| formula | symmetry | system | measured | theory | remark | result |
|---|---|---|---|---|---|---|
| Sn$_{4}$C$_{3}$Ge | P3m1 | (11-20) biaxial strain, ε = -0.75% | - | LDA | - | atomic volume 17.5 Å^3/atom |
| CoNiGeSi | Pmc2$_{1}$ | - | - | GGA-PBEsol | - | a-axis lattice constant 3.233 angstrom; unit cell dimension b 5.791 angstrom; lattice parameter c 5.239 angstrom; volumetric mass density 7.392 g cm⁻³; ⟨d$_{NN}$⟩ 2.281 angstrom; shortest Ge–neighbor distance in the first coordination shell 2.314 angstrom |
| ordered In$_{0.5}$Ga$_{0.25}$Al$_{0.25}$As | Cm | +1.5% [100]/[010] shear strain | - | GGA-PBE | - | strain energy per atom 0.459 meV per atom; shear stress 0.369 GPa |
| Zn$_{4}$AlVO$_{8}$ | P2/m | ε_[001] = +1.6%, uniaxial | - | MACE-MPA-0 (machine-learned potential) | - | strain energy per atom 1.497 meV per atom; axial stress under uniaxial loading (tensile positive) 2.842 GPa |
| Nb$_{3}$WMo$_{3}$ | R3m | (0001) biaxial strain, ε = +3% | - | r²SCAN | - | atomic volume 17.7 Å^3/atom |
| Na$_{2}$HCl | R-3m | - | - | PBEsol+D3(BJ) | - | atomic volume 17.3 Å^3/atom |
| ordered In$_{0.25}$Al$_{0.75}$Sb | Amm2 | ε_[001] = +1%, uniaxial | - | PET-OMAD-S (machine-learned potential) | - | atomic volume 30.5 Å^3/atom |
| ZnIn2Se4 | Fd-3m | - | - | r²SCAN | - | total energy with respect to the Aem2 structure 32.8 meV per atom |
| chalcopyrite MgSiP$_{2}$ | - | - | - | GLLB-SC | - | hole effective mass (harmonic mean over directions) 0.391 m_e |
| ScYN$_{2}$ | P4/mmm | - | - | MACE-MPA-0 (machine-learned potential) | - | elastic constant C$_{44}$ 149.0 GPa; Poisson's ratio (Voigt–Reuss–Hill average) 0.192; v$_{L}$ (polycrystal) 8.597 km/s; transverse elastic wave velocity in the polycrystal 5.310 km/s; Debye temperature (elastic) 736.1 K |
| Mo4SeTe7 | P3m1 | - | - | rVV10 | doubtful: it includes the strain energy of another functional's geometry | E$_{form}$ -0.17 eV/atom |
| SnSSe | Cc | - | SnSSe (alloy, P-3m1): band gap = 1.59 eV (nanostructure, diffuse reflectance) | HSE | - | calculated band-gap energy 2.52 eV |